Simulation summary

WMoTe4 (P-3m1), +1.6% biaxial strain in the (0001) plane by rev-vdW-DF2 (remark: doubtful) → effective mass of electrons 0.79 m0
GaAlO3 (Cm), -3% biaxial strain in the (010) plane by DFT-LDA → effective mass of electrons 0.32 m0
PbMgI4 (R-3m) by DFT-LDA → effective mass of electrons 0.66 m0
BN (F$\bar{4}$3m), at 3 GPa by MS2 → effective mass of electrons 0.37 m0
SrTiO$_{3}$ (Imma), (001)-plane biaxial strain: -2.4%, cell clamped out of plane by DFT (PBE) → effective mass of electrons 0.62 m0 [expt.: SrTiO3 (Pm-3m): electron mass = 1.8 mₑ (roughly, a density-of-states mass, at light doping, below 9 K, from the electronic specific heat, on Nb-doped single crystals)]
SnSi3O8 (P3m1), on the lattice of GeSi3O8 by DFT (PBEsol) → effective mass of electrons 0.78 m0
W$_{2}$MoO$_{9}$ (Cmmm), (001) in-plane biaxial strain of +0.75% by DFT (PBE) (remark: doubtful: the gap is so narrow that the bands may be inverted) → effective mass of electrons 0.24 m0
GeSiO$_{4}$ (Cc), (001)-plane biaxial strain: +1.6%, cell clamped out of plane by revPBE → effective mass of electrons 0.79 m0
K$_{2}$Be$_{2}$AsSb (P$\bar{6}$m2) by SCAN → effective mass of electrons 0.47 m0
Pb$_{2}$SnTiO$_{6}$ (Fm$\bar{3}$m) by DFT (PBE) → effective mass of electrons 0.28 m0
ScInAl2As4 (P3m1), +0.75% biaxial strain in the (0001) plane by DFT-LDA → effective mass of electrons 0.87 m0
GeBi3SbTe7 (P3m1), -1.5% biaxial strain in the (0001) plane by DFT-LDA → effective mass of electrons 0.11 m0
Mg4GeSiO8 (P3m1) by TPSS → effective mass of electrons 0.42 m0
Al4As3Sb (R3m), +1.2% biaxial strain in the (10-10) plane by DFT (PBEsol) → effective mass of electrons 0.33 m0
WMoO$_{6}$ (Pmn2$_{1}$), (010) in-plane biaxial strain of +2% by r2SCAN+rVV10 → effective mass of electrons 1.09 m0
ZrSi3O8 (P-4m2), +3% biaxial strain in the (001) plane, other dimensions held by DFT (PBEsol) → effective mass of electrons 0.72 m0